At the r2SCAN level, AgCu<sub>7</sub> (space group P-6m2, No. 187) shows an a-axis lattice constant of 4.119 angstrom, a lattice parameter c of 7.349 angstrom, a mass per unit volume of 8.500 g/cc, a mean nearest-neighbour distance of 2.371 angstrom, a minimum first-shell coordination distance d<sub>min</sub> of Ag of 2.378 angstrom and a maximum distance from Ag to its first-shell neighbors of 2.694 angstrom.
According to LDA, Zr2GeAs3 (space group P-4m2) (remark: doubtful: it includes the strain energy of another functional's geometry) has an E<sub>f</sub> of -0.9 eV/atom.
At the r2SCAN level, CCr<sub>2</sub>PtW (space group P4/mmm, No. 123) (under biaxial strain of -0.5% in the (001) plane) shows a net magnetic moment μ of 0.0 Bohr magnetons per atom.
At the HSEsol level, S<sub>6</sub>Sn<sub>2</sub>Zr (space group P-31c, No. 163) shows a calculated direct band gap of 1.608 eV.
Experimentally, unstrained NbS2 (P63/mmc) has a band gap of 0 eV (a metal, no gap). At the rVV10 level, NbS<sub>2</sub> (space group R-3m, No. 166) (-2% uniaxial strain parallel to [11-20]) shows a calculated bandgap energy of 0.0 eV.
At the r2SCAN+SOC level, Au2Ag6Sb (space group Immm) (remark: doubtful: it includes the strain energy of another functional's geometry) shows an E<sub>f</sub> of 0.0 eV/atom.
According to HSE06, WC-type NNb has a near-Fermi-level density of states (DOS, window half-width ≈ 0.2 eV) of 0.027 states/eV per atom.
According to r2SCAN, F<sub>6</sub>MoV (space group R-3, No. 148) has an E<sub>f</sub> of -3.0 eV/atom.
According to N12, Au<sub>2</sub>PdSn<sub>4</sub> (space group R-3m, No. 166) has an average volume per atom of 23 Å3/atom.
According to EAM (force field), Fe<sub>3</sub>Ta<sub>2</sub>Zr (space group P4/mmm, No. 123) has a lowest zone-center optical phonon frequency (negative if imaginary) of 81.49 1/cm.
At the LDA level, Cu<sub>6</sub>InSn (space group P-6m2, No. 187) (remark: doubtful: it includes the strain energy of another functional's geometry) shows an E<sub>f</sub> of 0.0 eV/atom.
At the PBEsol level, Mg4Pd3Cu (space group R-3m) shows an average volume per atom of 15 Å3/atom.